With DFT (PBEsol), we obtain for II-Ni4Nb2O9 a cell volume per atom of 10.2 Å³/atom. As measured, Ni4Nb2O9 (Pbcn) has a volume of 10.57 Å³/atom (diffraction).

Calculations on Ba6Ga7O16 [I-43d] with r2SCAN meta-GGA yield a magnetic moment of 0.00 μB per atom.

Calculations on Ag3SbS4 [Pmn21] with HSEsol yield a calculated min. direct gap of 1.17 eV, a mass per unit volume of 5.07 g/cm3 and an E_hull (compound itself excluded from the hull) of -7 meV atom⁻¹.

With HSE06 hybrid DFT, we obtain for MnAl7Ru8O32 [P-1] (remark: the magnetic order is undecided) a maximum local magnetic moment of 2.57 μ_B and a saturation magnetization of 0.10 T.